Computed values

crystal; space group; system; method; remark; result; lab value
Cs₃Ca₂I₂Cl₅; I4/mmm; -; DFT (r2SCAN); -; "calculated density 3.40 g/cm³; energy relative to competing phases 0 meV per atom; cohesive energy 3.66 eV per atom"; -
Li2HgSnTe4; I-42m; -; r2SCAN+rVV10; with most of the surface rearranged; "elongation of the crystal's equilibrium form 1.09; flatness of the equilibrium crystal shape 1; Wulff area fraction of the main facet family 84 %; area-averaged γ of the equilibrium crystal shape (ECS) 0.33 J/m^2; formation energy of a 5 nm nanoparticle -0.463 eV per atom; Wulff shape sphericity Ψ 0.89"; -
La7Pd3; P63mc; dilute Mn solute; DFT (r2SCAN); -; "enthalpy of solution of Mn substituting for Pd 0.47 eV; enthalpy of solution of Mn substituting for Pd at the solubility limit 0.50 eV; change in supercell volume on replacing one palladium atom with manganese 5.9 Å³"; -
(10-1)-oriented Pt₄B₃ surface; C2/c; -; DFT (r2SCAN); -; surface energy σ 0.9 J/m^2; -
Ba₈Sr₇Bi₈PdIn₈O₄₈; P1; -; B3LYP; -; calculated band-gap energy 1.4 eV; -
(331)-oriented Li₂PdGe surface; F-43m; -; r2SCAN+rVV10; -; surface energy σ 1.1 J/m^2; -
(131)-oriented Zr₄GaC₂ surface; Cmcm; -; r2SCAN+rVV10; -; surface energy σ 2.3 J/m^2; -
(011)-oriented BaAg₂SnTe₄ surface; I222; -; DFT (r2SCAN); perhaps lowered by a distortion; surface energy σ 0.3 J/m^2; -
Sc₁₁Ni₄Cu₉; Cmmm; -; r2SCAN+rVV10; -; "elastic shear modulus 36 GPa; modulus of elasticity 98 GPa"; -
Ca3ZnO; Pm-3m; (100) surface; DFT (r2SCAN); on the Ca2O side of (100), nearest to Ca and Zn; E_ads(dissociated H₂, adjacent fragments, r2SCAN) -1.21 eV; -
rocksalt SrS; Fm-3m; -; r2SCAN+rVV10; -; atomic volume 27 Å3/atom; volume 27.26 Å³/atom (diffraction)
(221)-oriented Ti₈C₂N₃ surface; C2/m; -; DFT (r2SCAN); -; surface energy σ 1.9 J/m^2; -
Tl2Pb2Te3; C2/c; (11-2) surface; r2SCAN+rVV10; perhaps lowered by a distortion; surface energy σ 0.3 J/m^2; -
RbGa₃; I-4m2; -; r2SCAN+rVV10; -; bulk modulus B0 40 GPa; -
(100)-oriented MgAl₂O₄ spinel surface; -; against: GaN; G₀W₀@r2SCAN, with the vacuum from r2SCAN; -; "E_vac − E_VBM at the G0W0 level 8.68 eV; electron affinity χ at the G_0W_0 level -0.06 eV"; -
AgAlTe2; I-42d; (110) surface; band alignment (HSE06, as a correction to r2SCAN+rVV10); -; "energy difference EC − E(H⁺/H₂) at pH 7 (HSE06, vacuum scale) 0.70 eV; band-edge overpotential for oxygen evolution χ(O₂) at pH 7 (HSE06) 0.38 eV; minimum HSE06 band-edge margin of the lowest-energy surface for straddling the water redox potentials at neutral pH 0.38 eV"; -
(10-10)-oriented BaAg₅ surface; P6/mmm; -; DFT (r2SCAN); on the BaAg side of (10−10), next to Ag and Ba; "kinetic barrier to dissociation of surface-bound N₂ with the r2SCAN meta-GGA 3.21 eV; activation barrier Ea for dissociative adsorption of N₂(g) calculated with the r2SCAN functional 3.05 eV; E_ads(dissociated N₂, adjacent fragments, r2SCAN) 2.76 eV; DFT-r2SCAN transition-state energy for bond cleavage in N₂ 3.045 eV"; -
Cu2HgGeSeS3; Cm; (010) surface; DFT (r2SCAN); -; surface energy σ 0.5 J/m^2; -
LaSbO4; P21/c; -; a fit to the RPA's screening (on r2SCAN's bands); -; inverse screening radius 1.41 Å⁻¹; -
defect chalcopyrite ZnAl₂Te₄; -; -; hybrid DFT (HSE06); -; ΔEf -0.6 eV per atom; -
olivine-type CaYGaO₄; -; -; DD-r2SCANH with spin-orbit coupling; -; calculated band-gap energy 6.8 eV; -
Pr2CuGa3; P3m1; (01-12) surface; DFT (r2SCAN); -; surface energy σ 1.0 J/m^2; -
Ba₂CoO₄; P2₁/c; -; r2SCAN+U; -; atomic volume 17 Å3/atom; volume 16.64 Å³/atom (293 K, diffraction)
(112)-oriented LaNbN₂ surface; Pnma; -; DFT (r2SCAN); -; workfunction 2.9 eV; -